First-principles data

| compound | symmetry | system | method | remark | result | experiment |
|---|---|---|---|---|---|---|
| CsCdGaCl6 | P312 | - | MACE-MPA-0+D3(BJ) (machine-learned potential) | - | bulk modulus K 18 GPa | - |
| Ni2Y2Te | P-6m2, no. 187 | -2% biaxial strain in the (0001) plane | HSE06 hybrid DFT | - | calculated energy band gap 0.0 eV | - |
| Mg4SrK | F-43m, no. 216 | - | SCAN | - | enthalpy of formation 0.0 eV per atom | - |
| Al3PdHf2 | R-3m, no. 166 | - | DFT (PBEsol) | - | intrinsic resistivity at 300 K 36 uOhm cm | - |
| AgF2 | P21/c, no. 14 | +0.5% biaxial strain in the (001) plane | AM05 | - | average DOS within approximately ±0.2 eV of the Fermi level 0.445 states/eV per atom | - |
| TaAgO3 | Pm-3m, no. 221 | - | DFT (PBEsol) | - | static dielectric constant κ 626 | TaAgO3 (R3c): static permittivity = 150 (powder, dielectric measurement at 1 MHz) |
| L10 FePt | P4/mmm | - | DFT-LDA | - | average DOS within approximately ±0.2 eV of the Fermi level 0.658 states/eV per atom; Fermi velocity averaged over the Fermi surface 4.915 10⁵ m/s; spin polarization near E_F -29.57 %; max. atomic spin moment m_s 2.806 Bohr magnetons | ordered moment = 2.8 μB (for Fe, by neutron diffraction, on a bulk sample) |
| InGa2BSb3P | Cm | -1% biaxial strain in the (010) plane | PET-OMat-S (machine-learned potential) | - | cell volume per atom 26 Å³ per atom | - |
| chalcopyrite GaAgSe2 | - | at 1.5 GPa | DFT (PBEsol) | - | calculated min. direct gap 0.292 eV | GaAgSe2 (chalcopyrite, I-42d) at ambient pressure: band gap = 1.8 eV (298 K, direct) |
| ordered Cs2Te0.5Se0.5 | P4/mmm, no. 123 | - | r2SCAN meta-GGA | - | cell volume per atom 55 Å³ per atom | - |
| Sb3ScSe2S2Te2 | Cm, no. 8 | - | PET-OMat-S+D3(BJ) (machine-learned potential) | - | cell volume per atom 26 Å³ per atom | - |
| TiGeO4 | Cmmm | +1.5% uniaxial strain along [001], other dimensions held | PET-MAD-S 1.6 (machine-learned potential) | - | total energy per atom referenced to zero strain 3.441 meV per atom; longitudinal stress in uniaxial tension (+) or compression (−) 7.337 GPa | - |
| ordered Cd0.25Zn0.75S0.5Se0.5 | R3m, no. 160 | - | r2SCAN meta-GGA | - | cell volume per atom 22 Å³ per atom | - |
| K3BAs2 | C2/c, no. 15 | - | BEEF-vdW | - | cell volume per atom 33 Å³ per atom | - |
| ordered SnS0.25Se0.5Te0.25 | Cmmm, no. 65 | on the lattice of Pb4SSe2Te | DFT (PBEsol) | without LO-TO splitting | highest phonon wavenumber at q = 0 (without LO–TO splitting) 143 1/cm | - |
| SrNiCuZn | R3m | - | r2SCAN+rVV10 | - | enthalpy of formation -0.1 eV per atom | - |
| chalcopyrite ZnGeP2 | I-42d, no. 122 | - | HISS+SOC | - | calculated min. direct gap 2.308 eV | smallest direct gap = 2.37 eV (chalcopyrite, 298 K) |
| HgPb4STe4 | R-3m, no. 166 | - | r2SCAN meta-GGA | - | electron effective mass 0.18 m₀ | - |
| InTe | Fmm2 | - | r2SCAN+D3(BJ) | - | cell volume per atom 37 Å³ per atom | InTe (Fm-3m): volume = 29.22 Å³/atom (diffraction) |
| InZr2N MAX phase | - | -1.5% biaxial strain in the (0001) plane | HSE06 hybrid DFT | - | lowest q = 0 optical phonon frequency ν_opt (minus sign if imaginary) 66.38 1/cm | - |
| Cu2AgFrTeSe | Cm, no. 8 | 1 + 1 superlattice | r2SCAN+D3(BJ)-ATM | - | cell volume per atom 34 Å³ per atom | - |
| Mg3Se2Te | I-4m2, no. 119 | - | PET-OMat-S+D3(BJ) (machine-learned potential) | - | cell volume per atom 28 Å³ per atom | - |
| γ-MoC | P-6m2 | +2% biaxial strain in the (0001) plane | r2SCAN meta-GGA | - | cell volume per atom 11 Å³ per atom | - |
| Cd2Fe3Si | R-3m | +0.8% biaxial strain in the (0001) plane | DFT (PBEsol) | - | lowest q = 0 optical phonon frequency ν_opt (minus sign if imaginary) 125.7 1/cm | - |
| Ca2MgY3Te3Se3 | Cm | - | MACE-MPA-0 (machine-learned potential) | - | cell volume per atom 27 Å³ per atom | - |
| InMgRbCl6 | P312, no. 149 | - | DFT (PBEsol) | without LO-TO splitting | highest phonon wavenumber at q = 0 (without LO–TO splitting) 301 1/cm | - |
| NaCl-type SnAs | - | at 1 GPa | PET-OMAD-S (machine-learned potential) | - | polycrystalline longitudinal elastic wave velocity v_l 4.037 km/s; v_t (polycrystal) 2.076 km/s; Debye temperature (elastic) 243.5 K | SnAs (Fm-3m) at ambient pressure: Debye temperature = 204 K (single crystal, calorimetric, T^3 term of low-temperature specific heat) |
| A15 SnNb3 | Pm-3n, no. 223 | -2% uniaxial strain along [111] | DFT (PBEsol) | without LO-TO splitting | highest phonon wavenumber at q = 0 (without LO–TO splitting) 213 1/cm | - |
| PbSrBr2Cl2 | P-4m2, no. 115 | - | MS1 | doubtful | m_h* (harmonic average over directions) 1.176 m₀ | - |
| B6N5As | Pmm2, no. 25 | - | r2SCAN meta-GGA | - | D_calc 4.136 g/cm³; mean nearest-neighbor separation 1.613 Å; cell length a 2.695 Å; cell parameter along the b axis 8.226 Å; unit cell dimension c 3.800 Å; average nearest-neighbor distance at the 4-coordinate As site 1.917 Å | - |
| C15 V2Ta | - | -1% uniaxial strain along [110] | HISS | without LO-TO splitting | highest phonon wavenumber at q = 0 (without LO–TO splitting) 299 1/cm | - |
| AlGa2Ni3 | P4/mmm, no. 123 | - | r2SCAN meta-GGA | - | average DOS within approximately ±0.4 eV of the Fermi level 0.447 states/eV per atom | - |